Calculations on PdIn6Ga2O8 (No. 225) with DFT (r2SCAN) yield a V/N of 14.8 Å^3/atom. Calculations on Sr2FeO3Cl (No. 129) with r2SCAN+U yield a V/N of 15.9 Å^3/atom. When it is measured, the volume is 15.72 Å³/atom (diffraction). With DFT (r2SCAN), we obtain for SrY2O4 (No. 227) a V/N of 16.7 Å^3/atom. In experiments on SrY2O4 (Pnma), the volume is 14.58 Å³/atom (diffraction). Calculations on Ba2CdWO6 (C2/m) with DFT (r2SCAN) yield a V/N of 14.6 Å^3/atom. Calculations on CsDyMo2O8 (No. 13) with DFT (r2SCAN) yield a V/N of 16.1 Å^3/atom. With r2SCAN+rVV10, we obtain for ThPo2Br2 (No. 12) a V/N of 35.7 Å^3/atom. Calculations on AgScV2O7 (No. 5) with DFT (r2SCAN) yield a V/N of 13.7 Å^3/atom. Calculations on CsSmCdTe3 (Cmcm) with r2SCAN+rVV10 yield a V/N of 37.7 Å^3/atom. As measured, it has a volume of 37.87 Å³/atom (293 K, diffraction). Calculations on cryolite-type Na3CrF6 with r2SCAN+U yield a V/N of 12.1 Å^3/atom. Experimentally, it has a volume of 12.39 Å³/atom (diffraction). Calculations on LuCuO2 (P63/mmc) with DFT (r2SCAN) yield a V/N of 14.5 Å^3/atom. With r2SCAN+rVV10, we obtain for BeI2 (I41/acd) a V/N of 33.0 Å^3/atom. Measurements on BeI2 (I41/acd) find a volume of 33.01 Å³/atom (diffraction). Calculations on Ba2LaWO6 (No. 12) with r2SCAN+U yield a V/N of 16.1 Å^3/atom. Calculations on CaIn2F8 (No. 12) with DFT (r2SCAN) yield a V/N of 14.5 Å^3/atom. With DFT (r2SCAN), we obtain for NaCl-type TbS a V/N of 21.2 Å^3/atom. Experimentally, it has a volume of 20.98 Å³/atom (diffraction). Calculations on ZrAsO4 (No. 8) with DFT (r2SCAN) yield a V/N of 14.9 Å^3/atom. Calculations on CsVBr3 (No. 194) with r2SCAN+U+rVV10 yield a V/N of 31.0 Å^3/atom. When CsVBr3 (P63/mmc) is measured, the volume is 31.36 Å³/atom (diffraction). With r2SCAN+rVV10, we obtain for Tm(OH)2Cl (P21/m) a V/N of 11.2 Å^3/atom. In experiments on it, the volume is 11.73 Å³/atom (140 K, diffraction). With DFT (r2SCAN), we obtain for monoclinic Cu2O(SeO3) a V/N of 12.6 Å^3/atom. With r2SCAN+U, we obtain for CsTiF4 (No. 129) a V/N of 17.2 Å^3/atom. Experiment gives it a volume of 16.91 Å³/atom (diffraction). With r2SCAN+rVV10, we obtain for Ba4SiP4 (P-43n) a V/N of 30.7 Å^3/atom. With DFT (r2SCAN), we obtain for Bi3Ru3O11 (No. 201) a V/N of 11.9 Å^3/atom. Experimentally, it has a volume of 11.84 Å³/atom (diffraction). Calculations on AuGaSe2 (No. 84) with r2SCAN+rVV10 yield a V/N of 28.5 Å^3/atom. Calculations on Ti4GeN3 (No. 194) with DFT (r2SCAN) yield a V/N of 11.1 Å^3/atom. Calculations on AlSiS (No. 166) with r2SCAN+rVV10 yield a V/N of 21.4 Å^3/atom.